Computed values

Calculations on RbLiTa2O6 in R32 (at 5 GPa) with GGA-PBEsol yield a volumetric strain of -3.720 %.

With GGA-PBE, we obtain for orthorhombic Mo2Ti2CN3 in Pmm2 an atomic volume of 10.0 Å³/atom.

In experiments on Bi2SeTe2 (R-3m), the band gap is 0.26 eV (tetradymite, rhombohedral, powder, 300 K, diffuse reflectance FT-IR). Calculations on rhombohedral Bi2SeTe2 in R-3m with GGA-PBE (remark: doubtful: the gap is so narrow that the bands may be crossed or inverted) yield a computed smallest direct gap of 0.063 eV.

With SevenNet-0+D3(BJ) (machine-learned potential), we obtain for HfSnPtSe6 in P3m1 (+1% uniaxial strain along [1-100]) an energy relative to the unstrained structure of 0.474 meV/atom and a uniaxial stress σ (positive in tension) of 0.649 GPa.

In experiments on SnO2 (P42/mnm), the band gap is 3.6 eV (n-type). With GW (G0W0@PBE), we obtain for rutile SnO2 in P42/mnm a computed band-gap energy of 2.40 eV.

Calculations on LiCu2P2 in I4/mmm (+1.2% uniaxial strain along [001]) with GGA-PBE (remark: doubtful) yield a uniaxial stress σ (positive in tension) of 2.001 GPa.

Calculations on monoclinic AsPN2I4 in Cm with PET-MAD-S 1.6+D3(BJ) (machine-learned potential) yield an atomic volume of 34.3 Å³/atom.

With WC, we obtain for rhombohedral Zn2HfSnO6 in R3 (+0.5% uniaxial strain parallel to [11-20]) a computed smallest direct gap of 2.562 eV.